Computed values

Within HISS, C15 TaV2 (ε_[110] = -3%, uniaxial) (remark: without LO-TO splitting) is found to have a highest zone-center phonon frequency of 314 cm⁻¹.
TaPtCu (P-6m2) was studied in HSE06 hybrid DFT (remark: without LO-TO splitting), where its highest zone-center phonon frequency equals 248 cm⁻¹.
Within MACE-MPA-0 (machine-learned potential), Ti2TaVC4 (R-3m) (remark: without LO-TO splitting) is found to have a highest zone-center phonon frequency of 720 cm⁻¹.
Within r2SCAN meta-GGA, cadmium silicon phosphide (I-42d) (biaxially strained by +2% in the (100) plane) (remark: without LO-TO splitting) is found to have a highest zone-center phonon frequency of 465 cm⁻¹.
BaPdTe2 (I-4m2) was studied in WC (remark: without LO-TO splitting), where its highest zone-center phonon frequency equals 186 cm⁻¹.
PdPt5Cu2 (I4/mmm) was studied in r2SCAN meta-GGA (remark: without LO-TO splitting), where its highest zone-center phonon frequency equals 237 cm⁻¹.
Within HSE06+D3, ordered BBr0.5I2.5 (Pm) (4 GPa) (remark: without LO-TO splitting) is found to have a highest zone-center phonon frequency of 785 cm⁻¹.
Within r2SCAN meta-GGA, ordered InAs0.8Sb0.2 (R3m) (1 GPa) (remark: without LO-TO splitting) is found to have a highest zone-center phonon frequency of 228 cm⁻¹.
TiSiC2 (R3m) was studied in PET-OMAD-S (machine-learned potential) (remark: without LO-TO splitting), where its highest zone-center phonon frequency equals 745 cm⁻¹.
Within MACE-MPA-0+D3(BJ) (machine-learned potential), 1T-PtS2 (P-3m1) (+3.38% shear strain between [1-100] and [0001]) (remark: without LO-TO splitting) is found to have a highest zone-center phonon frequency of 327 cm⁻¹. Experimentally, PtS2 (P-3m1) has a highest zone-centre phonon of 343 cm⁻¹ (film, Raman).
TiPdSi (Pnma) was studied in PET-OMAD-S (machine-learned potential) (remark: without LO-TO splitting), where its highest zone-center phonon frequency equals 405 cm⁻¹.
zinc silicon arsenide (R3m) (4.5 GPa) was studied in PET-OMat-S (machine-learned potential) (remark: without LO-TO splitting), where its highest zone-center phonon frequency equals 443 cm⁻¹.
Co2AlGe2 (P-3m1) was studied in SevenNet-l3i5 (machine-learned potential) (remark: without LO-TO splitting), where its highest zone-center phonon frequency equals 282 cm⁻¹.
Within MACE-MPA-0 (machine-learned potential), TiVGe (I4/mmm) (+0.5% uniaxial strain along [100]) (remark: without LO-TO splitting) is found to have a highest zone-center phonon frequency of 273 cm⁻¹.
Within optB88-vdW, YTiIr2Al (I-4m2) (remark: without LO-TO splitting) is found to have a highest zone-center phonon frequency of 350 cm⁻¹.
Within HSE06 hybrid DFT, FrK2F3 (P-3m1) (ε_[0001] = -1.2%, uniaxial) (remark: without LO-TO splitting) is found to have a highest zone-center phonon frequency of 264 cm⁻¹.
Within DFT (PBEsol), IrAgCu2Al4 (Cmm2) (remark: without LO-TO splitting) is found to have a highest zone-center phonon frequency of 395 cm⁻¹.
Within MACE-MPA-0 (machine-learned potential), Rb2InScS4 (P2/m) (remark: without LO-TO splitting) is found to have a highest zone-center phonon frequency of 285 cm⁻¹.
W3Rh2Pt (P4/mmm) was studied in DFT (PBEsol) (remark: without LO-TO splitting), where its highest zone-center phonon frequency equals 204 cm⁻¹.
Ca2Au (Cmce) (ε_[100] = +1%, uniaxial) was studied in DFT (PBEsol) (remark: without LO-TO splitting), where its highest zone-center phonon frequency equals 179 cm⁻¹.
gallium nitride (+2.25% shear deformation between [1-100] and [11-20]) was studied in PET-MAD-S 1.6 (machine-learned potential) (remark: without LO-TO splitting), where its highest zone-center phonon frequency equals 682 cm⁻¹. Measurements on unstrained GaN (P63mc) find a highest zone-centre phonon of 692 cm⁻¹ (300 K, inelastic x-ray scattering).
ordered Hf0.5Ti0.5Se2 (C2/m) was studied in r2SCAN+rVV10 (remark: without LO-TO splitting), where its highest zone-center phonon frequency equals 271 cm⁻¹.
Within HSE06 hybrid DFT, CsLiGeF6 (P312) (remark: without LO-TO splitting) is found to have a highest zone-center phonon frequency of 614 cm⁻¹.
Within DFT (PBEsol), Ta2PtCu3 (R-3m) (constrained to the Ta2PtAl3 lattice) (remark: without LO-TO splitting) is found to have a highest zone-center phonon frequency of 303 cm⁻¹.
Ta2VSi2C5 (P3m1) was studied in PET-MAD-S 1.6 (machine-learned potential) (remark: without LO-TO splitting), where its highest zone-center phonon frequency equals 844 cm⁻¹.
Cd6S2Te3Se (Cm) was studied in Stillinger-Weber (force field) (remark: without LO-TO splitting), where its highest zone-center phonon frequency equals 344 cm⁻¹.
Within rVV10, AsOF (Pna21) (ε_[001] = +1%, uniaxial) (remark: doubtful: it relaxed to a cell whose proportions differ from the given one's by over 8%; without LO-TO splitting) is found to have a highest zone-center phonon frequency of 727 cm⁻¹.
Within CHGNet 0.3.0+D3(BJ) (machine-learned potential), Mg2HgZn2O5 (R3m) (3 GPa) (remark: without LO-TO splitting) is found to have a highest zone-center phonon frequency of 567 cm⁻¹.
Within DFT (PBEsol), YbNi4Cd (F-43m) ((111) biaxial strain, ε_∥ = -3%, ε_⊥ = 0) (remark: without LO-TO splitting) is found to have a highest zone-center phonon frequency of 363 cm⁻¹.
Within PET-OMat-S (machine-learned potential), ThSi2-type yttrium disilicide (I41/amd) (ε_[100] = -3%, uniaxial) (remark: without LO-TO splitting) is found to have a highest zone-center phonon frequency of 411 cm⁻¹.
scandium(III) selenide (Pnma) ((001) biaxial strain, ε_∥ = +4.5%, ε_⊥ = 0) was studied in DFT (PBEsol) (remark: without LO-TO splitting), where its highest zone-center phonon frequency equals 249 cm⁻¹.
Within HSE06 hybrid DFT, AgZn2InSe4 (I-42m) (remark: without LO-TO splitting) is found to have a highest zone-center phonon frequency of 221 cm⁻¹.